HSE12s run on Rh3Ni (Pm-3m), Pt substituting for Ni, 1 in 8 finished: density of states within about 0.4 eV of the Fermi level = 0.431 states/eV per atom, spin polarisation near the Fermi level = -51.01 %, largest spin moment on one atom = 1.535 μB
r2SCAN run on ordered Ge2.5Si1.5C3 (Cm), As substitutional on Si (As_{Si}) (site 3 of 3), 1 in every 9 substituted finished: density of states within about 0.4 eV of the Fermi level = 0.141 states/eV per atom
r2SCAN run on CoPtNi2Al4 (I4/mmm) finished: density of states within about 0.4 eV of the Fermi level = 0.340 states/eV per atom, spin polarisation near the Fermi level = -6.53 %, largest spin moment on one atom = 1.347 μB
v2-sregTM run on MgV4AlC2 (P-6m2), Ge substitutional on Al (Ge_{Al}), 1 in every 4 substituted finished: density of states within about 0.4 eV of the Fermi level = 0.647 states/eV per atom
PBEsol run on Sc2Ir2O7 (Fd-3m), neutral O vacancy (next to 4 Sc), 44-atom cell finished: density of states within about 0.4 eV of the Fermi level = 0.555 states/eV per atom
r2SCAN run on Sr2Ca2Zn3 (R-3m) finished: density of states within about 0.4 eV of the Fermi level = 0.761 states/eV per atom
r2SCAN+SOC run on SrRh2SiGe (I4mm) finished: density of states within about 0.4 eV of the Fermi level = 0.321 states/eV per atom
r2SCAN+SOC run on Y3ScIn4 (P4/mmm), neutral Y vacancy (V_{Y}) (14-fold site), 32-atom host supercell finished: density of states within about 0.4 eV of the Fermi level = 0.604 states/eV per atom
HSE06 run on ZrMoSeTe3 (P3m1), neutral Zr antisite on the Mo site (Zr_{Mo}), 24-atom host supercell finished: density of states within about 0.4 eV of the Fermi level = 0.380 states/eV per atom
HISS run on La6RhSb2 (P31m), neutral Rh self-interstitial (Rh_{i}), 27-atom host supercell finished: density of states within about 0.4 eV of the Fermi level = 0.817 states/eV per atom
HSE06 run on CrCuAl (P4/nmm), neutral Cu vacancy, 24-atom cell finished: density of states within about 0.4 eV of the Fermi level = 0.243 states/eV per atom
PBEsol run on YPt2Ni3 (P6/mmm) finished: density of states within about 0.4 eV of the Fermi level = 1.057 states/eV per atom
rVV10 run on Hf3TaS4Se4 (Cm) finished: density of states within about 0.4 eV of the Fermi level = 0.295 states/eV per atom
PBEsol run on RhNi2Zn3 (P4/mmm), Pt substitutional on Ni (Pt_{Ni}), 1 in every 8 substituted finished: density of states within about 0.4 eV of the Fermi level = 0.399 states/eV per atom
LDA run on SrPd4Ag (F-43m) finished: density of states within about 0.4 eV of the Fermi level = 0.640 states/eV per atom
r2SCAN+D3(BJ)-ATM run on La8SiBi5 (I-4), neutral Bi vacancy (V_{Bi}) (site 1 of 2), 28-atom host supercell finished: density of states within about 0.4 eV of the Fermi level = 0.957 states/eV per atom
PBEsol run on pyrite-type PdSe2, Lu substitutional on Pd (Lu_{Pd}), 1 in every 8 substituted finished: density of states within about 0.4 eV of the Fermi level = 0.582 states/eV per atom
PBEsol run on Ti2C (Fd-3m), P substitutional on C (P_{C}), with 25% phosphorus finished: density of states within about 0.4 eV of the Fermi level = 0.755 states/eV per atom
r2SCAN run on VNbCSn (P-6m2), neutral Nb vacancy (Vac_{Nb}), 32-atom host supercell finished: density of states within about 0.4 eV of the Fermi level = 0.640 states/eV per atom
TM run on Pt2Cu3Zn3 (Pmmm), neutral Cu antisite on the Pt site (Cu_{Pt}), 32-atom host supercell finished: density of states within about 0.4 eV of the Fermi level = 0.320 states/eV per atom
PBEsol run on Ta3VCr7Al (P3m1), neutral Cr vacancy (Vac_{Cr}) (site 2 of 3), 36-atom host supercell finished: density of states within about 0.4 eV of the Fermi level = 0.936 states/eV per atom
optB88-vdW run on Ta3MoS6Se2 (Imm2) finished: density of states within about 0.4 eV of the Fermi level = 0.546 states/eV per atom
optB86b-vdW run on CuAl2-type Fe2B finished: density of states within about 0.4 eV of the Fermi level = 0.840 states/eV per atom, spin polarisation near the Fermi level = -16.74 %, largest spin moment on one atom = 1.867 μB [observed: ordered moment 1.9 μB (tetragonal CuAl2-type, for Fe)]
HSE06 run on Sc3CuO (Cmcm) finished: density of states within about 0.4 eV of the Fermi level = 0.592 states/eV per atom
r2SCAN+SOC run on Hf8C3N4 (C2/m) finished: density of states within about 0.4 eV of the Fermi level = 0.231 states/eV per atom
HSE06 run on NbW3Se5Te3 (P1), Br substitutional on Se (Br_{Se}) (site 5 of 5), 1 in every 10 substituted finished: density of states within about 0.4 eV of the Fermi level = 0.255 states/eV per atom
r2SCAN+SOC run on Zr6SiSb2 (P31m) (remark: doubtful: the average over energy may be far from the value at the Fermi level itself, and can even change the other way) finished: density of states within about 0.4 eV of the Fermi level = 0.550 states/eV per atom
PBEsol run on CoNi4Cu3 (P1) finished: density of states within about 0.4 eV of the Fermi level = 1.107 states/eV per atom, spin polarisation near the Fermi level = -52.55 %, largest spin moment on one atom = 1.642 μB
r2SCAN run on Pd3AuBi6Sb2 (R-3), Zn substitutional on Au (Zn_{Au}), 1 in every 4 substituted finished: density of states within about 0.4 eV of the Fermi level = 0.429 states/eV per atom
rev-vdW-DF2 run on NaBa2Ta3O9 (P-3m1) finished: density of states within about 0.4 eV of the Fermi level = 0.196 states/eV per atom
r2SCAN+D3(BJ) run on Sc2RhGa3 (P6_3/mmc) (remark: doubtful: the average over energy may be far from the value at the Fermi level itself, and can even change the other way) finished: density of states within about 0.4 eV of the Fermi level = 0.538 states/eV per atom
vdW-DF-C09 run on CaLaIr (Pnma), Sr substitutional on Ca (Sr_{Ca}), 1 in every 8 substituted finished: density of states within about 0.4 eV of the Fermi level = 0.605 states/eV per atom